Formula, Space group, Case, Theory, Remark, Work function [eV], experiment
(11-20)-oriented Bh CoPt surface, "P-6m2, #187", 9.4 Å film, PBEsol, -, 4.94, -
Zn, -, "(0001) slab, about 7 Å thick, with Al for the outermost Zn", RPBE, -, 3.69, -
MoGe2, Pnma, "(100) surface, 6.3 Å film", r²SCAN, -, 4.84, -
(10-10)-oriented NiAs-type CrTe surface, -, 3.6 Å film, PBE, -, 4.59, -
(0 0 1)-oriented PtCo2Si6 surface, "Immm, #71", 11.5 Å film, vdW-DF-cx, -, 4.80, -
(1 1 0)-oriented V2N surface, "I41/amd, #141", 5.6 Å film, PBEsol, -, 3.68, -
(1 1 0)-oriented SrHf5 surface, "P2/m, #10", 5.6 Å film, PBEsol, -, 2.68, -
Th2Cu, -, "(101) slab, about 9 Å thick", r²SCAN, -, 3.15, -
(1 1 0)-oriented B2 NiAl surface, -, 10.1 Å film, PBE, -, 4.68, "work function = 4.81 eV (CsCl structure (B2), (110) face, photoemission low-energy cutoff)"
(1 1 0)-oriented ScTaMnCo surface, "P4mm, #99", 8.6 Å film, r²SCAN, doubtful, 4.24, -
ScNbPS2, "R3m, #160", "freestanding sheet, 3 layers", PBE, doubtful, 6.40, -
(1 0 0)-oriented WGe2 surface, "I4/mmm, #139", 11.6 Å film, PBEsol, -, 4.83, -
LiPd2Sn, -, "(110) slab, about 9 Å thick", r²SCAN, -, 4.32, -
(0001)-oriented HfZr4Se10 surface, "R-3m, #166", 15.0 Å film, r2SCAN+SOC, -, 4.88, -
(0 0 1)-oriented NaCl-type InP surface, -, 8.2 Å film, r²SCAN, -, 4.88, "InP (zincblende, F-43m): work function = 4.65 eV (5e+15 carriers per cm³, 300 K, n-type, photoemission)"
Ru, Fm-3m, "(111) surface, 10.9 Å film", PBE, -, 5.01, "Ru (P63/mmc): work function = 4.52 eV (mean of literature values, surface cleanliness less certain)"
(0 1 0)-oriented CuSc surface, "Cmcm, #63", 19.8 Å film, PBE, -, 3.46, -
hexagonal FeTe, P63/mmc, "(11-20) surface, 6.0 Å film", PBEsol, -, 4.53, "FeTe (P4/nmm): work function = 4.43 eV (film, 10 layers, (001) face, UPS)"
(0001)-oriented LiMg2 surface, "P63/mmc, #194", 22.7 Å film, PBE, -, 3.84, -
Mg, R-3m, "(11-20) surface, 9.6 Å film", PBE, -, 3.59, Mg (P63/mmc): work function = 3.64 eV (average of many determinations)
(1 0 0)-oriented HfSiSe surface, "P4/nmm, #129", 5.4 Å film, LDA, -, 4.73, -
(1 0 0)-oriented WMo5 surface, "C2/m, #12", 15.4 Å film, rev-vdW-DF2, -, 4.42, -
C, -, sheet, r2SCAN+D3(BJ), -, 4.28, -
CuNi3Sn2, -, "(001) slab, about 13 Å thick ({001} on the underlying tetragonal axes), with Si for the outermost Sn", PBE, -, 4.43, -
(1 1 0)-oriented Cu2InAl3 surface, "Fmm2, #42", 6.5 Å film, PBE, -, 4.19, -
(0 1 0)-oriented MgCdZn2O4 surface, "Amm2, #38", 3.9 Å film, PBEsol, -, 5.68, -
(11-20)-oriented Pb3S2Se surface, "P-3m1, #164", 6.3 Å film, LAK, -, 4.29, -
(0 0 1)-oriented rock-salt TiN surface, "Fm-3m, #225", 4.2 Å film, PBEsol, -, 2.63, TiN (Fm-3m): work function = 3.74 eV (approximate value)
(0 1 0)-oriented W3Mo surface, "P21/m, #11", 8.9 Å film, PBEsol, -, 4.89, -
(0 0 1)-oriented rock-salt AlAs surface, -, 13.1 Å film, PBE, -, 4.65, -
TiS2, "P-3m1, #164", "freestanding sheet, 4 layers", optB86b-vdW, -, 5.97, -
(11-20)-oriented GaAs surface, "P63/mmc, #194", 7.5 Å film, rSCAN, doubtful, 5.59, "GaAs (sphalerite, F-43m): work function = 4.6 eV"